Calculations on orthorhombic O<sub>4</sub>TiV (C222<sub>1</sub>) with GGA-PBEsol yield an average volume per atom of 11 Å³ per atom.
With MACE-MPA-0 (machine-learned potential), we obtain for orthorhombic GaO<sub>2</sub>Tl (Ima2) an average volume per atom of 17 Å³ per atom.
Calculations on monoclinic Ge<sub>5</sub>Te<sub>6</sub> (C2/m) with r²SCAN yield an average volume per atom of 28 Å³ per atom.
With r2SCAN+rVV10, we obtain for orthorhombic Cl<sub>2</sub>SSnZn (Cmcm) an average volume per atom of 22 Å³ per atom.
With MS-B86bl, we obtain for orthorhombic Al<sub>3</sub>Ga<sub>2</sub>N<sub>5</sub> (Imm2) an average volume per atom of 11 Å³ per atom.
With r²SCAN, we obtain for tetragonal Co<sub>8</sub>Mo (I4/mmm) (remark: doubtful) an average volume per atom of 11 Å³ per atom.
Calculations on cubic AgS<sub>2</sub> (Pa-3) with PET-OMAD-S (machine-learned potential) yield an average volume per atom of 19 Å³ per atom.
Calculations on orthorhombic N<sub>3</sub>Sr<sub>3</sub>Ta (Cmcm) with GGA-PBEsol yield an average volume per atom of 20 Å³ per atom.
Calculations on triclinic rhenium ditelluride (P-1) with rVV10 yield an average volume per atom of 27 Å³ per atom.
Calculations on orthorhombic BBaF<sub>5</sub> (Amm2) with HSE yield an average volume per atom of 14 Å³ per atom.
Calculations on Hf4TaN4 (I4/m) with PET-OMat-S (machine-learned potential) yield an average volume per atom of 13 Å³ per atom.
Calculations on monoclinic Ir<sub>2</sub>O<sub>6</sub>Sn (C2/m) with r2SCAN+D3(BJ) yield an average volume per atom of 12 Å³ per atom.
With HSE, we obtain for orthorhombic AsInS<sub>3</sub> (Immm) an average volume per atom of 28 Å³ per atom.
Calculations on trigonal HgMg<sub>2</sub>S<sub>2</sub>Te (P3m1) with HSE yield an average volume per atom of 27 Å³ per atom.
With HSE, we obtain for triclinic Cd<sub>3</sub>MgSSe<sub>3</sub> (P1) an average volume per atom of 27 Å³ per atom.
With MACE-MPA-0+D3(BJ) (machine-learned potential), we obtain for tetragonal CaH<sub>4</sub>Rb<sub>2</sub> (I4/mmm) an average volume per atom of 20 Å³ per atom. In the lab, it shows a volume of 21.43 Å³/atom (diffraction).